DFT results

| Compound | Space group | Case | Method | Result | observed |
|---|---|---|---|---|---|
| orthorhombic MgSiN2 | Pna2_1 | - | DFT-r2SCAN | mass density 3.16 g/cm3; decomposition energy ΔEd (compound minus competing phases) -216 meV atom⁻¹; E_coh 5.36 eV atom⁻¹ | density 3140 kg/m³ (ceramic, 300 K) |
| PbSn2As2 | R-3m | - | optB86b-vdW | mass density 7.38 g/cm3; decomposition energy ΔEd (compound minus competing phases) -10 meV atom⁻¹; density of states at the Fermi level 0.29 per eV per atom | - |
| LiCaO (201) | P4_2/mmc | - | DFT-r2SCAN | γ_surf 0.30 J/m² | - |
| Ru2B | P6_3/mmc | spin-orbit: if heavy | DFT-r2SCAN | α²F-weighted log-average phonon energy from r2SCAN, including any correction for SOC 28.7 meV; λ⟨ω²⟩ (r2SCAN, with any SOC correction) 298 meV² | - |
| NiSnO3 | R-3 | - | r2SCAN+rVV10 | volume per atom 11.0 Å3/atom | - |
| Zr2CI2 | P3m1 | - | r2SCAN+D4 | shear modulus 28 GPa; Young's modulus 69 GPa | - |
| wurtzite AlAs | P6_3mc | - | HSE06+D3 | volume per atom 22.1 Å3/atom | AlAs (F-43m): volume 22.67 Å³/atom (diffraction) |
| RhP2 | Pa-3 | - | optB86b-vdW | mass density 5.96 g/cm3; decomposition energy ΔEd (compound minus competing phases) 153 meV atom⁻¹; density of states at the Fermi level 0.65 per eV per atom | RhP2 (arsenopyrite, P21/c): density 6.12 g/cm³ (298 K) |
| Pt2HfO6 | P-31m | temperature: 300, mass of: Hf, mass: 48.0 | Boltzmann equation in r2SCAN, with Hf's mass set to 48 | coherence fraction κC/(κP + κC) at room temperature from r2SCAN BTE calculations with one element's mass modified 1.00 %; relative weight of four-phonon processes in the scattering of heat-conducting phonons at room temperature after changing the mass of one atomic species (r2SCAN Boltzmann transport) 2.0 %; phonon MFP at 50% κL accumulation at room temperature from the r2SCAN BTE with the atomic mass of one element modified 92.3 nm; lattice thermal conductivity along the a axis at room temperature from the Boltzmann transport equation in r2SCAN with the atomic mass of one element changed 42.85 W/(m K); b-axis lattice thermal conductivity at room temperature (BTE, r2SCAN) with the atomic mass of one element changed 42.85 W/(m K); κL along c at room temperature (r2SCAN BTE, mass of one atomic species changed) 25.56 W/(m K) | - |
| YAH (YAlO3) | - | - | DFT-r2SCAN | E_f -3.52 eV atom⁻¹ | YAlO3 (perovskite, Pnma): formation enthalpy -1813.4 kJ/mol (298 K) |
| Rb2Sn4TeI8 | I4/m | - | HSEsol | volume per atom 40.6 Å3/atom | - |
| TiW2Os | F-43m | - | DFT-r2SCAN | mean interband contribution to Im ε between 800 and 2500 nm 59.0; mean absorption cross section per unit volume of a small sphere in water at wavelengths from 700 to 1350 nm 2.0 μm² per μm³; mean absorption cross section per unit volume of a small sphere in water at wavelengths from 400 to 700 nm 9.9 μm² per μm³ | - |